BeZnTe$_{2}$ in P3m1, (0001) plane strained biaxially by -1.5%; DFT (PBEsol); volume 24.4 Å³ per atom
Au$_{4}$In$_{7}$Cu in P-43m; AM05; volume 22.3 Å³ per atom
LiBaAs in P-6m2; optB88-vdW; volume 27.3 Å³ per atom
WC-type ZrSe; DFT (PBEsol); volume 19.5 Å³ per atom
BaSe3 in P-421m; HSE06 hybrid DFT; volume 28.8 Å³ per atom; vs experimental value: volume 28.15 Å³/atom (diffraction)
LaZnSi in Pmmm; PET-MAD-S 1.6 (machine-learned potential); volume 22.5 Å³ per atom
Ru$_{2}$Si in Fm-3m; rev-vdW-DF2; volume 14.8 Å³ per atom
Hf$_{2}$CoCuGe$_{2}$ in P3m1; HISS+SOC; volume 15.5 Å³ per atom
ZnSe in Fm-3m, +3% biaxial strain in the (001) plane; DFT (PBEsol); volume 19.0 Å³ per atom; vs experimental value: unstrained ZnSe (F-43m): volume 22.55 Å³/atom (diffraction)
MgHg$_{3}$S$_{2}$Te$_{2}$ in Pm, (001) plane strained biaxially by -0.8%; r2SCAN meta-GGA; volume 29.7 Å³ per atom
LaAuZn$_{2}$Ga in I-4m2; HSE06 hybrid DFT; volume 20.5 Å³ per atom
Sn4Se2STe in Cmmm; r2SCAN meta-GGA; volume 27.6 Å³ per atom
tetragonal Br1 Cs2 I1 K2 O1 in #107; r2SCAN meta-GGA; volume 38.3 Å³ per atom
CaZn$_{2}$Al$_{2}$ in P4/mmm; r2SCAN meta-GGA; volume 19.0 Å³ per atom
CuNCO in Cmcm; r2SCAN+D3(BJ) (remark: doubtful: two programs disagree under rVV10); volume 12.6 Å³ per atom
Al$_{3}$PAs$_{2}$ in I-4m2; r2SCAN meta-GGA; volume 22.0 Å³ per atom
Sn$_{5}$Si$_{2}$C in P3m1, at 2 GPa; optB86b-vdW; volume 25.6 Å³ per atom
alpha-magnesium hydride in P4$_{2}$/mnm, at 4.5 GPa; PET-OMAD-S (machine-learned potential); volume 9.3 Å³ per atom; vs experimental value: MgH2 (P42/mnm) at ambient pressure: volume 10.27 Å³/atom (diffraction)
Zn$_{2}$GeSeS$_{3}$ in Cm; PBEsol+D3; volume 21.0 Å³ per atom
TeP2O6F2 in P-3; SCAN+rVV10; volume 13.8 Å³ per atom
Cd$_{2}$HgZnS$_{4}$ in R3m, uniaxial [1-100] strain of +2%; DFT (PBEsol); volume 23.6 Å³ per atom
V$_{2}$Ni in Fmmm; DFT (PBEsol); volume 11.9 Å³ per atom
EuOH in R-3m, (0001) plane strained biaxially by -1.5%; PET-OMat-S (machine-learned potential); volume 13.8 Å³ per atom
InAl5AsSb5 in P3m1, at 3 GPa; DFT (PBEsol); volume 27.6 Å³ per atom
BaZnIn$_{3}$ in I4mm; DFT-LDA; volume 25.3 Å³ per atom
ZrZnGa$_{2}$ in P4/mmm; DFT (PBEsol); volume 16.2 Å³ per atom
SrAu$_{4}$Ag in F-43m; DFT (PBEsol); volume 19.9 Å³ per atom
Sn$_{2}$MnO$_{4}$ in P4$_{2}$/mbc; CHGNet 0.3.0 (machine-learned potential) (remark: not the ground state); volume 15.1 Å³ per atom
GaAl$_{5}$As$_{6}$ in C222; PET-OMAD-S (machine-learned potential); volume 22.9 Å³ per atom
Na$_{2}$AgAsSe$_{4}$ in I-4; MACE-MPA-0 (machine-learned potential); volume 27.2 Å³ per atom
LaCuO$_{2}$ in P6$_{3}$/mmc; DFT (PBEsol); volume 17.7 Å³ per atom; vs experimental value: LaCuO2 (R-3m): volume 18.10 Å³/atom (diffraction)
BaNi2Si in R-3m; DFT (PBEsol); volume 19.1 Å³ per atom